We ran GGA-PBE on Ti4Si3Ge [P2/m] (+1.5% uniaxial strain along [100]) and found that its volume per atom is 15.2 Å³ per atom.
When Sc₂Cl₃Br₃ [R3] is calculated with SevenNet-0+D3(BJ) (machine-learned potential), the volume per atom is 27.5 Å³ per atom.
We ran PET-OMat-S (machine-learned potential) on TiMoN2 [P-6] and found that its volume per atom is 10.6 Å³ per atom.
When Cd₂MgSSe₂ [I4̄m2] is calculated with r²SCAN, the lowest zone-center optical phonon frequency (negative if imaginary) is 49.88 cm⁻¹, the one-third of the trace of the high-frequency dielectric tensor is 5.276 and the polarization-averaged long-wavelength refractive index is 2.297.
When GeBi₂SeTe₃ [Imm2] is calculated with r²SCAN+SOC, the volume per atom is 34.1 Å³ per atom.
When YBi₂O₄Cl [P4/mmm] is calculated with GGA-PBE, the volume per atom is 17.2 Å³ per atom. Measurements on YBi2O4Cl (P4/mmm) find a volume of 16.46 Å³/atom (diffraction).
When rutile HfO2 [P42/mnm] (+2% uniaxial strain along [110]) is calculated with GW (G₀W₀@LDA), the calculated bandgap energy is 5.80 eV. Experiment gives unstrained HfO2 (phase not stated) a band gap of 5.68 eV.
We ran vdW-DF on Ru5Ni3Ge4 [Pmm2] (on the lattice of Co5Ni3Ge4) and found that its DOS within ~0.4 eV of EF is 0.782 states/eV per atom.
When Nb₂AsP [Imm2] (uniaxial [100] strain of -1%) is calculated with GGA-PBE (remark: without LO-TO splitting), the highest phonon wavenumber at q = 0 (without LO–TO splitting) is 370 cm⁻¹.
When BaCaTi₂O₆ [I4̄2m] is calculated with GGA-PBE (remark: doubtful: it includes the strain energy of another functional's geometry), the E_form is -3.04 eV atom⁻¹.
When SnGeSi₁₄ [P4̄2m] (uniaxial [001] strain of +1.5%) is calculated with PET-OMAD-S (machine-learned potential), the strain energy is 1.433 meV atom⁻¹ and the uniaxial stress (tension positive) is 1.428 GPa.
We ran GFN1-xTB (tight binding) on Ga₄PAs₂Sb [R3m] ((0001) in-plane biaxial strain of +2%) and found that its strain energy is 7.004 meV atom⁻¹ and its ⟨σ∥⟩ (tension positive) is 2.192 GPa.
When PtAl₄ [Ccce] is calculated with PET-OMat-S (machine-learned potential), the maximum phonon frequency at Γ (simulation cell) is 338.7 cm⁻¹.
We ran LDA on chalcopyrite AgAlS2 [I-42d] and found that its volume per atom is 20.1 Å³ per atom. In experiments on it, the volume is 20.80 Å³/atom (diffraction).
When CsLaSn₂O₆ [I4̄2m] is calculated with GGA-PBE (remark: doubtful), the hole effective mass (harmonic mean over directions) is 2.511 m₀.
When TiWGe [P6̄2m] (at 12 GPa) is calculated with GGA-PBE, the DOS within ~0.2 eV of EF is 0.860 states/eV per atom.
We ran GGA-PBEsol on ZrO₂ [P4₂/nmc] (uniaxial [100] strain of +2%) (remark: without LO-TO splitting) and found that its highest phonon wavenumber at q = 0 (without LO–TO splitting) is 639 cm⁻¹. In the lab, unstrained ZrO2 (tetragonal, P42/nmc) shows a highest zone-centre phonon of 648 cm⁻¹ (powder, Raman spectroscopy).
When CoFe [P6̄m2] ((0001) in-plane biaxial strain of -1.5%) is calculated with r²SCAN, the DOS within ~0.2 eV of EF is 0.928 states/eV per atom, the Fermi-surface average of vF is 3.416 10⁵ m/s, the spin polarization ratio near the Fermi energy is -72.53 %, the max. atomic spin moment ms is 2.766 μB, the strain energy is 7.970 meV atom⁻¹ and the ⟨σ∥⟩ (tension positive) is -7.697 GPa. Experimentally, unstrained CoFe (Pm-3m) has an ordered moment of 2.9 μB (for Fe).
We ran PET-OMAD-S (machine-learned potential) on TaNbN [P31m] and found that its volume per atom is 13.2 Å³ per atom.
We ran BLYP on Ge₃Si₃N₈ [Pm] ((100) in-plane biaxial strain of -0.75%) and found that its calculated Eg^dir is 3.573 eV.
We ran MACE-MPA-0 (machine-learned potential) on Ga3AlO6 [R3] and found that its elastic stiffness c44 is 87.28 GPa, its Poisson's ratio (Voigt–Reuss–Hill average) is 0.294, its aggregate compressional wave velocity VP is 7.759 km s⁻¹, its shear sound speed (polycrystalline) is 4.188 km s⁻¹ and its elastic Debye temperature θD is 654.0 K.
When AgInAu₂Sn [P3m1] is calculated with LDA, the DOS within ~0.2 eV of EF is 0.363 states/eV per atom.
We ran GGA-PBE on VZn2Al [P4/mmm] (-2% biaxial strain in the (100) plane) and found that its volume per atom is 13.8 Å³ per atom.
When ZrVN₂ [P3̄m1] ((0001) in-plane biaxial strain of -4.5%) is calculated with RPBE, the volume per atom is 10.4 Å³ per atom.